## MoCrSi4C6 (space group P3m1)
PET-OMat-S (machine-learned potential) results
minimum optical phonon frequency ω_min at the Γ point (imaginary modes negative): 82.69 cm-1

## Al3Rh (space group P4/nmm)
rev-vdW-DF2 results
electronic DOS in a window of about ±0.2 eV centered on the Fermi energy: 0.436 states/eV per atom

## Zr2CoNi (space group P21/m), -0.5% biaxial strain in the (001) plane
MACE-MPA-0 (machine-learned potential) results
remark: without LO-TO splitting
top zone-centre optical mode: 194 cm-1

## Ga3BN2P2 (space group P-4m2)
DFT (PBEsol) results
Hill-averaged shear modulus GH: 91.89 GPa
modulus of elasticity (Hill average): 227.8 GPa
C11: 288.4 GPa
C12: 45.64 GPa
C13: 104.3 GPa

## GaAl3N2P2 (space group Cmm2)
r2SCAN meta-GGA results
electronic DOS in a window of about ±0.4 eV centered on the Fermi energy: 0.109 states/eV per atom
Γ-point frequency of the computational cell's topmost phonon branch: 552.0 cm-1

## CsGaH4 (space group F-43m)
HSE06 hybrid DFT results
mean atomic volume: 21.1 Å³/atom

## As3SbSe2Te4 (space group R3m)
rVV10 results
minimum optical phonon frequency ω_min at the Γ point (imaginary modes negative): -52.93 cm-1

## PbSnK4Se2Te2 (space group Pm)
TM results
harmonic mean of the directional hole effective masses: 0.515 m_0

## MnTl2Cl5Br (space group I4mm)
MACE-MPA-0 (machine-learned potential) results
mean atomic volume: 28.2 Å³/atom

## Sr2Ir2InSi (space group P4mm)
DFT (PBEsol) results
incompressibility: 54 GPa

## ScAlN2 (space group Cm), on the lattice of ScGaN2
HSE06 hybrid DFT results
calculated band gap: 3.81 eV

## GaSn2O (space group R3m)
HISS results
calculated band gap: 0.00 eV

## TlScS2 (space group R-3m)
DFT (PBEsol) results
minimum optical phonon frequency ω_min at the Γ point (imaginary modes negative): 56.65 cm-1
orientationally averaged electronic relative permittivity εr,∞: 9.353
directionally averaged lattice thermal conductivity κL at 300 K: 2.389 W/(m·K)
lattice thermal conductivity perpendicular to the c axis at 300 K: 2.899 W/(m·K)
phonon thermal conductivity along the c-axis at 300 K: 1.370 W/(m·K)
κl,avg (300 K, no isotope scattering): 2.397 W/(m·K)

## RbTlSe (space group R3m)
HSE06 hybrid DFT results
minimum optical phonon frequency ω_min at the Γ point (imaginary modes negative): 59.88 cm-1

## In2Cu2Co2TiZr (space group P-4m2), +1.6% biaxial strain in the (110) plane, other dimensions held
DFT (PBEsol) results
remark: without LO-TO splitting
top zone-centre optical mode: 226 cm-1

## RuAsTe (space group P21/c)
B1WC results
calculated band gap: 0.97 eV

## calcium monoaluminate (CaAl2O4) (space group P21/m), +1.6% biaxial strain in the (001) plane
SevenNet-0 (machine-learned potential) results
remark: without LO-TO splitting
top zone-centre optical mode: 656 cm-1

## VPd3 (space group Pm-3m), +0.8% biaxial strain in the (111) plane
SCAN+rVV10 results
remark: not the ground state
electronic DOS in a window of about ±0.2 eV centered on the Fermi energy: 1.156 states/eV per atom
mean Fermi speed: 2.359 10⁵ m/s
spin polarization around the Fermi energy: 80.80 %
largest local magnetic moment (spin contribution): 1.612 μB
total energy per atom referenced to zero strain: 1.647 meV/atom
average of the two in-plane principal stresses (tension taken as positive): 2.859 GPa

## TaRhBa2O6 (space group Fm-3m)
HSE06 hybrid DFT results
mean atomic volume: 13.2 Å³/atom

## PbCdLi2O4 (space group I-42m)
GW (G0W0@HSE06) results
calculated Eg (direct): 2.691 eV

## Pd2Ta (space group Immm), -2.25% uniaxial strain along [001], other dimensions held
DFT (PBEsol) results
minimum optical phonon frequency ω_min at the Γ point (imaginary modes negative): 124.3 cm-1

## Zr2Cu4Se3S3 (space group Cm), -3% biaxial strain in the (001) plane
MN15 results
calculated Eg (direct): 2.740 eV

## anti-ReO3 cuprous nitride, +1.5% uniaxial strain along [111]
HSE06 hybrid DFT results
mean atomic volume: 14.0 Å³/atom
experiment: unstrained Cu3N (Pm-3m): volume = 13.87 Å³/atom (diffraction)

## Ni2Ru4NbTa (space group I4/mmm)
DFT (PBEsol) results
electronic DOS in a window of about ±0.2 eV centered on the Fermi energy: 0.838 states/eV per atom

## GaPtZr (space group P63/mmc)
rev-vdW-DF2 results
mean atomic volume: 17.3 Å³/atom

## chalcopyrite magnesium silicon arsenide (space group I-42d), at 0.5 GPa
DFT (PBEsol) results
remark: doubtful
orientationally averaged electronic relative permittivity εr,∞: 10.25
static refractive index n(0) averaged over directions: 3.201

## Al4PtLaGe2 (space group R-3m)
r2SCAN meta-GGA results
minimum optical phonon frequency ω_min at the Γ point (imaginary modes negative): 64.73 cm-1

## cubic boron nitride, +0.8% biaxial strain in the (110) plane
DD-r²SCANH results
calculated Eg (direct): 11.18 eV
experiment: BN (hexagonal (layered), P63/mmc): smallest direct gap = 6.42 eV (film, 300 K, photocurrent excitation spectroscopy)

## Zn4Hg2TeSSe4 (space group C2), +1.2% shear strain between [100] and [010]
LMBJ results
calculated Eg (direct): 1.536 eV

## CdZn4Se4Te (space group Imm2), at 0.5 GPa
Stillinger-Weber (force field) results
remark: without LO-TO splitting
top zone-centre optical mode: 331 cm-1

## Zn2Cd4Se5Te (space group P3m1), at 2 GPa
HISS+SOC results
calculated Eg (direct): 0.782 eV

## Rh2Cu3 (space group R-3m), +1.5% biaxial strain in the (0001) plane
DFT (PBEsol) results
mean atomic volume: 12.6 Å³/atom